Simulation summary

Task: estimate the HSE06@PBE result for Cd1 S1 Se1 Zn1 [Pmm2] ((001) plane strained biaxially by +0.8%).
Answer: computed E_g (direct) 1.766 eV
Measurements on Cd0.5Zn0.5S0.5Se0.5 (wurtzite, P63mc) find a band gap of 2.43 eV (film, 300 K, optical transmission).

Task: estimate the HSE06@PBE result for Ge3 Si5 [Amm2] ((100) plane strained biaxially by -1%).
Answer: computed E_g (direct) 1.010 eV

Q: What does PBE0@PBE give for WMoO6 [Imma] (+1% biaxial strain in the (100) plane)?
A: The computed E_g (direct) is 2.377 eV.

Task: estimate the HSE06@PBE result for Ge1 O8 Si3 [R3m].
Answer: computed E_g (direct) 6.442 eV

Q: What does PBE give for Ba1 O3 Ti1 [C222_1]?
A: The computed E_g (direct) is 2.169 eV.
Measurements on Ba1 O3 Ti1 (tetragonal, P4mm) find a smallest direct gap of 3.05 eV (single crystal, 298 K, from k^2 extrapolation, optical absorption edge).

Task: estimate the PBEsol result for Ba1 O6 Pb1 Sn2 [P4/mmm].
Answer: computed E_g (direct) 1.926 eV

Task: estimate the HSE06@PBE result for O5 Sn1 W1 [I4mm].
Answer: computed E_g (direct) 3.979 eV

Q: What does LDA give for GaAlAs2 [P-4m2] (-4.5% biaxial strain in the (001) plane, other dimensions held)?
A: The computed E_g (direct) is 1.292 eV.